Calculated properties

According to DFT (LDA), SrPt3P (space group P4mm) has an average volume per atom of 18 Å^3/atom.
At the HISS level, Ca4MgTe4S (space group Immm) shows an average volume per atom of 29 Å^3/atom.
As measured, SrO (Fm-3m) has a volume of 17.01 Å³/atom (diffraction). At the MACE-MPA-0 (machine-learned potential) level, rock-salt SrO (space group Fm-3m) shows an average volume per atom of 18 Å^3/atom.
In experiments on unstrained AuAgCl4 (C2/c), the volume is 24.88 Å³/atom (diffraction). At the PET-OMAD-S+D3(BJ) (machine-learned potential) level, AuAgCl4 (space group C2/c, #15) (under biaxial strain of -1% in the (001) plane) shows an average volume per atom of 22 Å^3/atom.
According to B3PW91, CdGaSbTe (space group R3m) (+1.5% biaxial strain in the (0001) plane) has an average volume per atom of 33 Å^3/atom.
At the vdW-DF3-opt2 level, Ti2GeN (space group R-3m, #166) shows an average volume per atom of 13 Å^3/atom.
According to DFT (LDA), Al5PBi2Sb2 (space group R3m, #160) has an average volume per atom of 27 Å^3/atom.
At the PET-OMat-S (machine-learned potential) level, PtCa2YBa (space group P4/mmm, #123) shows an average volume per atom of 37 Å^3/atom.
At the AM05 level, NbVRh2Pt2Zn2 (space group C222) shows an average volume per atom of 14 Å^3/atom.
At the DFT-PBEsol level, Al4Ga3InLa2 (space group Amm2, #38) (uniaxial strain ∥ [001]: -0.8%) shows an average volume per atom of 21 Å^3/atom.
At the vdW-DF2 level, TiZrHfBa3O9 (space group P3m1, #156) (under biaxial strain of +1% in the (0001) plane) shows an average volume per atom of 15 Å^3/atom.
At the DFT-r2SCAN level, Pb2FeNbO6 (space group Fm-3m) (remark: not the ground state; doubtful: two programs disagree under PBEsol) shows an average volume per atom of 13 Å^3/atom.
Measurements on GaSe (P63/mmc) find a volume of 24.13 Å³/atom (diffraction). According to HSE06+D3, β-GaSe has an average volume per atom of 25 Å^3/atom.
At the DFT-PBEsol level, Ga2ZnSeSTe2 (space group P1, #1) shows an average volume per atom of 26 Å^3/atom.
According to DFT-PBEsol, InScFr2I6 (space group Fm-3m, #225) has an average volume per atom of 45 Å^3/atom.
At the PET-OMAD-S (machine-learned potential) level, ordered Mg0.8Zn0.2O (space group R-3m, #166) shows an average volume per atom of 9 Å^3/atom.
When GaBO3 (R-3c) is measured, the volume is 8.53 Å³/atom (100 K, diffraction). According to DFT (LDA), calcite-type GaBO3 has an average volume per atom of 8 Å^3/atom.
According to DFT-HSE06, AlNb2Zr (space group P4/mmm, #123) has an average volume per atom of 19 Å^3/atom.
At the PET-OMat-S (machine-learned potential) level, Zn2Sc (space group P6/mmm, #191) (under biaxial strain of -3% in the (0001) plane) shows an average volume per atom of 17 Å^3/atom.
At the SevenNet-0+D3(BJ) (machine-learned potential) level, SrMgSb (space group I4/mmm) (at 2 GPa) shows an average volume per atom of 28 Å^3/atom.
As measured, unstrained CoTa2 (I4/mcm) has a volume of 15.49 Å³/atom (diffraction). At the DFT-r2SCAN level, CoTa2 (space group I4/mcm, #140) (under biaxial strain of -1% in the (001) plane) shows an average volume per atom of 15 Å^3/atom.
At the PET-OMat-S (machine-learned potential) level, Ti2CuPd5 (space group I4/mmm) shows an average volume per atom of 15 Å^3/atom.
According to DFT-HSE06, ordered Hf0.5Zr0.5Pb2 (space group P-1, #2) has an average volume per atom of 25 Å^3/atom.
At the DFT-r2SCAN level, Al2CuRu (space group Fm-3m, #225) shows an average volume per atom of 13 Å^3/atom.